Computed values

With DFT-HSE06, we obtain for AgGe2SiP4 [Fmm2, orthorhombic] a theoretical bandgap of 0.00 eV.

Calculations on WTiGe2 [P-6m2, hexagonal] with DFT-HSE06 yield a theoretical bandgap of 0.00 eV.

Calculations on AuAsO2 [P21/m, monoclinic] (+1.6% equibiaxial strain in (001), other strain components zero) with DD-RSH-CAM yield a theoretical bandgap of 2.79 eV.

Calculations on ZrTaMo3 [Fmm2] with HISS yield a theoretical bandgap of 0.00 eV.

With AM05, we obtain for Rb2MgC2O6 [R-3m, rhombohedral] a theoretical bandgap of 4.21 eV.

With HSE06+D3(BJ), we obtain for YBr2Cl [P1, triclinic] a theoretical bandgap of 5.03 eV.

With PBE0, we obtain for Mg3ZnTe4 [P-43m, cubic] a theoretical bandgap of 3.37 eV.

Calculations on ZrCu2Ga2 [I4/mmm, tetragonal] with DFT-HSE06 yield a theoretical bandgap of 0.00 eV.

Calculations on KAuSe2 [P4/mbm, tetragonal] with DFT (LDA) yield a theoretical bandgap of 0.78 eV.

Calculations on Y2ZnIn [I4/mmm, tetragonal] with DFT-HSE06 yield a theoretical bandgap of 0.00 eV.

Calculations on MoP [P63/mmc] with PBEsol+DMFT yield a theoretical bandgap of 0.00 eV. When MoP (P-6m2) is measured, the band gap is 0 eV (a metal, no gap).

With optB86b-vdW, we obtain for AgAlSiO4 [I-4, tetragonal] a theoretical bandgap of 2.16 eV.

With DFT (LDA), we obtain for disilver sulfide [Cmcm, orthorhombic] a theoretical bandgap of 0.61 eV. When Ag2S (P21/c) is measured, the band gap is 0.92 eV (powder, diffuse reflectance spectroscopy).

With DFT-HSE06, we obtain for CdZrAg [P63/mmc, hexagonal] a theoretical bandgap of 0.00 eV.

With DFT-HSE06, we obtain for LaPd2Al [Pmmn, orthorhombic] a theoretical bandgap of 0.00 eV.

With DFT-HSE06, we obtain for BeCdGe2P4 [I-4, tetragonal] a theoretical bandgap of 1.75 eV.

With DFT-HSE06, we obtain for Zn3Ga5 [R-3m, rhombohedral] a theoretical bandgap of 0.00 eV.

Calculations on GaAlNAs [P2221] (-2% biaxial strain in the (010) plane) with DFT (LDA) yield a theoretical bandgap of 0.00 eV.

Calculations on La3H3I2ClBr3 [Cm] with HSE06+D3(BJ) yield a theoretical bandgap of 4.53 eV.

Calculations on HfZrAg10 [I4/mmm, tetragonal] with DFT-HSE06 yield a theoretical bandgap of 0.00 eV.

With DFT-PBEsol, we obtain for WPtCu [I4mm] a theoretical bandgap of 0.00 eV.

With DSH, we obtain for LiIrSe2 [R-3m, rhombohedral] a theoretical bandgap of 1.98 eV.

Calculations on NbCoGa2 [P4/mmm, tetragonal] (-3% [100] uniaxial strain) with HSE12s yield a theoretical bandgap of 0.00 eV.

Calculations on RbNaSe [P4/nmm] with DFT-HSE06 yield a theoretical bandgap of 2.89 eV.

With TASK, we obtain for CsAcF4 [P4/mmm, tetragonal] (+1% [001] uniaxial strain) a theoretical bandgap of 9.17 eV.

Calculations on BaSr3Mg2P4 [Cm, monoclinic] with DFT (LDA) yield a theoretical bandgap of 1.10 eV.

Calculations on SBr [Aea2, orthorhombic] (under an applied pressure of 4 GPa) with HISS+SOC yield a theoretical bandgap of 3.11 eV.

With DFT-PBEsol, we obtain for PdCuPO [P4/nmm, tetragonal] a theoretical bandgap of 0.00 eV.

With DFT-r2SCAN, we obtain for magnesium pyrovanadate [P-1, triclinic] (-0.8% [100] uniaxial strain) a theoretical bandgap of 3.13 eV.

Calculations on Ca3Pb6BiSb2 [C2/m, monoclinic] (using the Ca3In6BiSb2 cell parameters) with DFT-PBEsol yield a theoretical bandgap of 0.00 eV.

With DFT-r2SCAN, we obtain for In2Al5Sb4As3 [R3m] (at 2 GPa) a theoretical bandgap of 0.87 eV.

With TPSS, we obtain for Ta3NbV2C6 [P3m1] a theoretical bandgap of 0.00 eV.